formula	space group	system	measured	functional	remark	result
In8Mg4Sb3As	No. 8	-	-	WC	doubtful	density of states within about 0.4 eV of the Fermi level 0.334 states/eV per atom
alpha-germanium nitride	-	neutral N-site vacancy (site 3 of 4), 28-atom cell, N-rich growth conditions	-	PET-OMat-S+D3(BJ) (machine-learned potential)	-	formation energy 2.71 eV
Cs2Pd3Se4	Fmmm	-	-	rev-vdW-DF2	-	formation energy -0.72 eV/atom
TaZrHfSe6	No. 8	-	-	PET-OMAD-S (machine-learned potential)	doubtful: it includes the strain energy of another functional's geometry	formation energy -1.14 eV/atom
thortveitite-type yttrium disilicate	-	-	-	DFT (r2SCAN)	doubtful: it includes the strain energy of another functional's geometry	formation energy -3.55 eV/atom
silicon-II	-	neutral N interstitial, supercell size: 32 atoms, reference: pure elements	-	PBE+D3(BJ)	doubtful: it includes the strain energy of another functional's geometry	formation energy 0.15 eV
Te5Se7	No. 1	neutral Se-site vacancy (site 5 of 7), 36-atom cell, Se-rich growth conditions	-	DFT (PBE)	doubtful: it includes the strain energy of another functional's geometry	formation energy 0.67 eV
GeSi3	P3m1	P substituting for Si (site 6 of 9), 2.78% P	-	optB86b-vdW	doubtful: the moment doesn't fit the electron count, so bands are partly filled on this k-mesh	net spin moment of the cell 0.728 μB; largest spin moment on one atom 0.025 μB
corundum-type gallium oxide	-	(0001) surface plane, 9.0 Å thick layer	-	DFT (PBEsol)	-	surface energy 1.11 J/m2
ZnMgO2	No. 123	(110) surface plane, 4.2 Å thick layer	-	PBE+D4	-	electron affinity 3.28 eV
MoSeTe	No. 160	2D sheet, thickness of 2 layers	-	SevenNet-0+D3(BJ) (machine-learned potential)	-	cleavage energy 0.58 J/m2
NbTaY2O8	No. 3	neutral O-site vacancy (site 2 of 4), supercell size: 24 atoms, reference: pure elements	-	TPSS	doubtful: it includes the strain energy of another functional's geometry	formation energy 6.34 eV
ruthenium (Ru)	-	(111)-cut slab, about 11 Å thick, with copper in place of the outermost ruthenium	-	DFT (r2SCAN)	-	density of states within about 0.2 eV of the Fermi level 0.874 states/eV per atom
ZrWAl6	C2/m	neutral H interstitial, under +1% of biaxial strain in the (001) plane ({101} on the underlying tetragonal axes), 24-atom cell, from the pure elements	-	DFT (PBE)	doubtful: it includes the strain energy of another functional's geometry	formation energy 0.53 eV
SnHfS4	No. 156	substitutional Zr impurity at the Hf site, 1-in-4 replacement	-	HSE06@PBE	-	theoretical widest gap near the Fermi level 2.040 eV; theoretical gap between filled and empty levels 2.040 eV
Hf3SSe4Te	No. 156	substitutional Sb impurity at the Te site, 1-in-4 replacement	-	DFT-LDA	-	density of states within about 0.4 eV of the Fermi level 0.217 states/eV per atom
lanthanum yttrium oxide (LaYO3)	No. 156	-	-	DFT (PBE)	-	volume 15.2 Å³/atom
Ag3Sb	Pmmn	(100) surface, 4.8 Å film	-	DFT (PBEsol)	-	mean distance to the nearest neighbour 2.903 Å; distance between the film's outermost nuclei 2.438 Å; shortest distance between two atoms 2.880 Å
InAlP2	P-4m2	Ge substituting for P, 6.25% Ge	Al0.5In0.5P (alloy, F-43m): smallest direct gap 2.69 eV (film, 5 K)	DFT-LDA	-	theoretical widest gap near the Fermi level 1.127 eV; theoretical gap between filled and empty levels 0.000 eV
Ca3NAs	No. 62	(001) surface plane, 13.3 Å thick layer	-	MACE-MPA-0 (machine-learned potential)	-	surface energy 0.78 J/m2
NiCoGeSi	No. 11	-	-	DFT (r2SCAN)	-	theoretical band gap 0.00 eV
Cu3Ni2	No. 12	-	-	PET-OMat-S (machine-learned potential)	without LO-TO splitting	highest zone-center phonon frequency 252 cm-1
SnSi4C5	No. 156	neutral Si-site vacancy (site 1 of 4), supercell size: 30 atoms, reference: pure elements	-	DFT (PBE)	-	formation energy 6.82 eV
yttrium orthoaluminate (YAlO3)	No. 156	-	-	DFT (PBEsol)	-	mean electron effective mass 0.38 m_e
tungsten dioxydibromide (WO2Br2)	No. 51	2D sheet, layer number N = 1	-	DFT-LDA	-	ionization energy 6.99 eV
rocksalt scandium phosphide	No. 225	-	a = 5.312 Å (X-ray diffraction), density 3.28 g/cm³ (X-ray)	DFT (r2SCAN)	-	lattice constant a 5.324 Å; density 3.341 g/cm³; mean distance to the nearest neighbour 2.662 Å; mean distance from P to its 6 nearest neighbours 2.662 Å
GaIn3N4	No. 156	neutral N-site vacancy (site 4 of 4), 32-site supercell	-	DFT (PBEsol)	-	mean outward shift of the defect site's first shell of neighbours -0.071 Å; largest shift of a host atom 0.082 Å
NbP	I41md	-	-	DFT-LDA	doubtful: it includes the strain energy of another functional's geometry	formation energy -1.10 eV/atom
ReMo2TaS8	No. 25	neutral Ta on the Mo site (site 2 of 2), supercell size: 24 atoms, reference: pure elements	-	optB88-vdW	-	formation energy -0.75 eV
SbInSeTe2	No. 160	2D sheet, thickness of 2 layers	-	DFT-LDA	doubtful	ionization energy 4.61 eV
HfTiSi4	P2/c	-	-	PET-OMat-S (machine-learned potential)	without LO-TO splitting	highest zone-center phonon frequency 388 cm-1
Mo2Nb	No. 164	-	-	DFT (PBEsol)	-	lattice constant a 3.036 Å; lattice constant c 6.171 Å